- CdHg7S3Te5 [P1], neutral Hg vacancy (site 4 of 7), 32-atom cell: HSE06 calculated maximum bandgap in the neighbourhood of the Fermi energy 0.334 eV, calculated energy separation between the highest filled and lowest empty states 0.000 eV
- Rb2KNbO4 [I-42m], Ba_K defect, 1 in 4: LDA calculated maximum bandgap in the neighbourhood of the Fermi energy 2.826 eV, calculated energy separation between the highest filled and lowest empty states 0.000 eV
- zirconium tungstate [Pmn2_1], neutral v_W defect (site 2 of 2), 44-atom cell: MS-PBEl calculated maximum bandgap in the neighbourhood of the Fermi energy 3.281 eV, calculated energy separation between the highest filled and lowest empty states 3.281 eV [expt.: undoped ZrW2O8 (P213): optical gap 4.0 eV (at an unstated temperature)]
- tetragonal PdO [P42/mmc]: HSE06 calculated maximum bandgap in the neighbourhood of the Fermi energy 0.893 eV, calculated energy separation between the highest filled and lowest empty states 0.893 eV [expt.: band gap 1.0 eV]